Within PBEsol, dilithium cuprate (space group C2/m) (remark: doubtful) is found to have a density of states N(E) averaged over approximately EF ± 0.4 eV of 0.442 states/eV per atom.
a (11-20)-oriented BaHfN2 surface (space group R3m) (3.6 Å thin film) was studied in optB88-vdW, where its electron affinity (EA) equals 1.64 eV.
Within LDA, Cr substituting for Mo in 2H-MoSe2 (space group P63/mmc) (1 in 8) (remark: doubtful: it includes the strain energy of another functional's geometry) is found to have a substitutional energy of 0.82 eV.
Within MACE-MPA-0 (machine-learned potential), Co2AgCu2 (space group C2/m) is found to have a V/N of 12.9 Å3/atom.
Within PET-MAD-S 1.6 (machine-learned potential), a (100)-oriented Zr2Ga surface (space group I4/mcm) (9.9 Å thin film) is found to have a surface energy σ of 2.16 J/m2.
Within PBEsol, ZrHfN2 (space group P4/mmm) is found to have a density of states N(E) averaged over approximately EF ± 0.2 eV of 0.299 states/eV per atom and an avg. Fermi velocity vF of 10.51 10⁵ m/s.
Within PBE0@PBE, the (010) surface of Ta2O5 (space group Cmmm) (19.4 Å film) is found to have a computed lowest direct bandgap of 4.504 eV. Experimentally, bulk Ta2O5 (Amm2) has a band gap of 4.0 eV (powder, diffuse reflectance).
TiHfCN (space group R3m) was studied in r2SCAN, where its enthalpy of formation equals -1.52 eV atom⁻¹.
Within r2SCAN, ZrTiLi2 (space group Imma) is found to have a V/N of 20.3 Å3/atom.
Zr substituting for Hf in Pb2HfTiO6 (space group Amm2) (1 in 4) was studied in MACE-MPA-0 (machine-learned potential), where its substitutional energy equals 0.76 eV.
Within rigid-ion Morse (force field), Mg3Zn2O5 (space group Immm) is found to have a V/N of 9.3 Å3/atom.
Within PBEsol, the (001) surface of Ti3CuAl2 (space group P2/m) (6.8 Å film) is found to have a work function φ of 4.22 eV.